Q: What does DSH give for chalcopyrite MgSiP2 [I-42d]?
A: The calculated smallest direct gap is 2.202 eV.
In experiments on MgSiP2 (I-42d), the band gap is 2.34 eV (chalcopyrite, UV-vis-NIR transmittance).

Q: What does HSE06 hybrid DFT give for MgHgSn2P4 [I-4] (+1.6% uniaxial strain along [001])?
A: The mean atomic volume is 25.2 Å³/atom.

Q: What does PBEsol+DMFT give for Y2CoGa3 [Cm] (on the lattice of Y2CoSn3)?
A: The highest long-lived on-site d-electron moment in the paramagnetic (PM) phase is 0.335 Bohr magnetons, the max. instantaneous d moment is 1.500 Bohr magnetons and the quasiparticle mass renormalisation is 1.238.

Q: What does sX-LDA give for cubic AlN [F-43m] (-0.5% uniaxial strain along [111])?
A: The calculated smallest direct gap is 5.165 eV.
In the lab, AlN (F-43m) shows a smallest direct gap of 5.93 eV (film, spectroscopic ellipsometry).

Task: estimate the PBEsol0 result for MgZrN2 [R-3m] (-2% biaxial strain in the (0001) plane).
Answer: calculated VBM–CBM gap 2.48 eV

Q: What does HSE06+D3(BJ) give for Ge3SeS5 [R3] (remark: without LO-TO splitting)?
A: The top zone-centre optical mode is 405 cm-1.

Task: estimate the HSE06 hybrid DFT result for Zn2SeTe [Pmn21].
Answer: calculated smallest direct gap 1.974 eV
Measurements on ZnSe0.5Te0.5 (alloy, F-43m) find a band gap of 2.12 eV.

Q: What does DSH give for Sb2Se3 [P-1]?
A: The calculated VBM–CBM gap is 1.65 eV.
Experimentally, Sb2Se3 (phase not stated) has a band gap of 1.2 eV (direct, approximate value).

Q: What does r²SCAN+D3(BJ) give for As4Se3SCl4 [Cm]?
A: The calculated VBM–CBM gap is 1.21 eV.

Q: What does r2SCAN meta-GGA give for TaAl2 [Cmmm] (remark: without LO-TO splitting)?
A: The top zone-centre optical mode is 372 cm-1.

Task: estimate the r2SCAN meta-GGA result for Cd5S3SeTe [Imm2].
Answer: mean atomic volume 27.9 Å³/atom

Task: estimate the DD-r²SCANH result for wurtz-stannite Cu2CdSiS4 (at 2.5 GPa).
Answer: calculated smallest direct gap 2.652 eV
When Cu2CdSiS4 (orthorhombic, Pmn21) at ambient pressure is measured, the band gap is 2.45 eV.

Task: estimate the r²SCAN+D3(BJ) result for PtTeSe [P2/m].
Answer: calculated VBM–CBM gap 0.00 eV

Task: estimate the PET-MAD-S 1.6+D3(BJ) (machine-learned potential) result for CuZnCl3 [Cmc21] (remark: without LO-TO splitting).
Answer: top zone-centre optical mode 315 cm-1

Q: What does HSE06 hybrid DFT give for ordered Ga0.25Al0.75P0.5Sb0.5 [Cm]?
A: The electron band mass is 0.23 m_e.

Q: What does r²SCAN+D3(BJ) give for ZnN6 [P21/c] (-1% biaxial strain in the (001) plane)?
A: The elastic strain energy is 0.402 meV/atom and the avg. in-plane stress (+ = tension) is -0.464 GPa.

Q: What does HSE06 hybrid DFT give for Al5P2As2Sb [R3m]?
A: The mean atomic volume is 23.1 Å³/atom.

Task: estimate the DFT (PBEsol) result for TiPd2Zn [I4/mmm].
Answer: ΔEf -0.64 eV atom⁻¹

Q: What does r2SCAN meta-GGA give for YSF [P63mc]?
A: The lowest ω_opt(Γ) (< 0 if imaginary) is 63.08 cm-1, the direction-averaged optical dielectric constant is 4.211, the mean long-wavelength refractive index is 2.052 and the refractive index difference ne − no is 0.067.

Q: What does DFT (PBEsol) give for Pd3FeAg2 [P4/mmm] (remark: doubtful: it relaxed to a cell whose proportions differ from the given one's by over 8%)?
A: The lowest ω_opt(Γ) (< 0 if imaginary) is 69.78 cm-1.

Task: estimate the DFT (PBEsol) result for ordered AlP0.5As0.25Sb0.25 [R3m] (at 2 GPa) (remark: without LO-TO splitting).
Answer: top zone-centre optical mode 439 cm-1

Q: What does GW (G0W0@r²SCAN) give for Ca3N2 [P-3m1] (-2.4% biaxial strain in the (10-10) plane)?
A: The calculated VBM–CBM gap is 2.72 eV.
When unstrained Ca3N2 (α, anti-bixbyite, Ia-3) is measured, the band gap is 1.55 eV.

Q: What does r²SCAN+SOC give for ordered Si0.5Ge0.125Sn0.375 [R3m] (-1% biaxial strain in the (0001) plane)?
A: The density of electronic states g(E) within roughly 0.2 eV on either side of the Fermi level is 0.177 states/eV per atom.

Task: estimate the DFT (PBEsol) result for SrSbH [R3m].
Answer: mean atomic volume 25.2 Å³/atom